## TiV2NbO8 (space group Pm)
PET-OMat-S (machine-learned potential) results
atomic volume: 17.9 Å3/atom

## orthorhombic LaF₃ (space group Pnma)
r²SCAN+D3(BJ) results
atomic volume: 14.2 Å3/atom
expt.: LaF3 (P-3c1): volume = 13.80 Å³/atom (diffraction)

## orthorhombic Na₂FeO₄ (space group Cmcm), spin polarisation off
DFT-PBE results
atomic volume: 14.1 Å3/atom

## orthorhombic Sr₃SnTi₂O₉ (space group Cmmm)
DFT-PBEsol results
atomic volume: 12.4 Å3/atom

## tetragonal HfTlAlBi₂ (space group P4̄m2), (100) in-plane biaxial strain of -2.4%
PET-OMAD-S (machine-learned potential) results
atomic volume: 30.1 Å3/atom

## LaCoSi2O7 (space group Cmme)
PBE+U results
atomic volume: 11.6 Å3/atom

## orthorhombic GeS
rev-vdW-DF2 results
atomic volume: 20.8 Å3/atom
expt.: volume = 20.48 Å³/atom (diffraction)

## m-ZrO₂
DFT-PBE results
atomic volume: 12.0 Å3/atom
expt.: volume = 11.70 Å³/atom (diffraction)

## tetragonal Li₂ZnSnS₄ (space group I4̄2m), uniaxially strained by -0.75% along [100]
PET-OMAD-S (machine-learned potential) results
atomic volume: 20.7 Å3/atom

## trigonal CdMn₃Se₄ (space group P3m1), (0001) in-plane biaxial strain of +0.8%
MACE-MPA-0 (machine-learned potential) results
atomic volume: 27.7 Å3/atom

## tetragonal Ba₂TiSnO₆ (space group P4/mmm), (100) in-plane biaxial strain of -1.6%
rigid-ion Morse (force field) results
atomic volume: 13.2 Å3/atom

## Hf4ZrN5 (space group Immm)
PET-OMAD-S (machine-learned potential) results
atomic volume: 11.4 Å3/atom

## hexagonal SnGe (space group P6₃mc)
GFN1-xTB (tight binding) results
atomic volume: 28.3 Å3/atom

## Mg4STe3 (space group P-4m2), -0.75% biaxial strain in the (001) plane
DFT-PBEsol results
atomic volume: 30.1 Å3/atom

## rhombohedral In₅B₂N₇ (space group R3m)
PET-OMat-S (machine-learned potential) results
atomic volume: 13.2 Å3/atom

## W2MoO9 (space group P4/mmm)
DFT-PBE results
atomic volume: 14.0 Å3/atom

## Ni2GeSi (space group Pmc21), +2.4% biaxial strain in the (001) plane
DFT-PBEsol results
atomic volume: 12.8 Å3/atom

## LaSc2S4I (space group P4/mmm), -2% uniaxial strain along [100]
PET-OMAD-S (machine-learned potential) results
atomic volume: 29.8 Å3/atom

## ZrCrSi (space group Pnma)
DFT-PBE results
atomic volume: 15.6 Å3/atom

## W4TaN5 (space group I4/m), at 3 GPa
DFT-r2SCAN results
atomic volume: 10.5 Å3/atom

## rhombohedral TiMo₄ (space group R3̄m), at 6 GPa
DFT-PBEsol results
atomic volume: 15.3 Å3/atom

## t-HfO₂, at 2 GPa
PET-OMat-S (machine-learned potential) results
atomic volume: 11.1 Å3/atom
expt.: HfO2 (P21/c) at ambient pressure: volume = 11.53 Å³/atom (diffraction)

## cubic Sb₂Ti₂O₇ (space group Fd3̄m)
DFT-PBEsol results
atomic volume: 11.9 Å3/atom

## SnO (space group Fm-3m)
vdW-DF-cx results
atomic volume: 16.5 Å3/atom
expt.: SnO (P4/nmm): volume = 17.46 Å³/atom (diffraction)

## cubic TiNbRuAl (space group F4̄3m), at 7.5 GPa
DFT-PBE results
atomic volume: 15.3 Å3/atom

## trigonal CdHgZn₂S₄ (space group P3m1), (0001) in-plane biaxial strain of +1%
DFT-PBEsol results
atomic volume: 22.4 Å3/atom

## BaHfS3 (space group P4mm)
PET-OMAD-S+D3(BJ) (machine-learned potential) results
atomic volume: 23.5 Å3/atom

## zinc-blende AlP (space group F4̄3m)
PET-OMAD-S (machine-learned potential) results
atomic volume: 20.5 Å3/atom

## orthorhombic Nb₃CN₂ (space group Pmmn), (001) in-plane biaxial strain of -1%
DFT-PBE results
atomic volume: 10.9 Å3/atom

## rhombohedral BiCrO₃ (space group R32), uniaxially strained by -3% along [0001]
DFT-r2SCAN results
atomic volume: 12.7 Å3/atom
expt.: unstrained BiCrO3 (C2/c): volume = 11.78 Å³/atom (7 K, diffraction)

## orthorhombic VNb₂N₃ (space group Immm)
MACE-MPA-0 (machine-learned potential) results
atomic volume: 10.3 Å3/atom

## rhombohedral GaAlN₂ (space group R3m)
PET-OMat-S (machine-learned potential) results
atomic volume: 11.2 Å3/atom